Simulation summary

Experimentally, In2S4Zn (R3m) has a volume of 22.65 Å³/atom (diffraction). According to r²SCAN+D3(BJ), 3R-In$_2$S$_4$Zn has a cell volume per atom of 23 Å^3/atom.

At the RPA@r²SCAN level, AlGaNi$_3$Ta (P4mm) (remark: doubtful: it includes the strain energy of another functional's geometry) shows an E$_{form}$ of -0.4 eV per atom.

At the HSE level, Cu5WSi4 (P4/mmm) (remark: without LO-TO splitting) shows a highest optical phonon frequency at Γ of 302 cm⁻¹.

According to MACE-MPA-0 (machine-learned potential), S$_3$Se$_4$SnZn$_6$ (Cm) has an E$_{form}$ of -0.6 eV per atom.

According to BLYP, BaPd$_2$Sb$_2$ (C2/m) (at 3 gigapascals) has an average DOS within approximately ±0.2 eV of the Fermi level of 0.408 states/eV per atom.

At the PET-OMat-S+D3(BJ) (machine-learned potential) level, Ba$_2$O$_9$SrTi$_3$ (Cm) (shear strain of +3% between the [001] and [100] directions) shows a strain-induced change in total energy of 2.175 meV/atom and a shear stress τ of 2.348 GPa.

According to GGA-PBEsol, Be$_2$Cd$_3$Se$_4$Te (Imm2) has an E$_{form}$ of -0.5 eV per atom.

According to SevenNet-0 (machine-learned potential), Ag$_5$Cd$_4$ (I4/mmm) has a cell volume per atom of 19 Å^3/atom.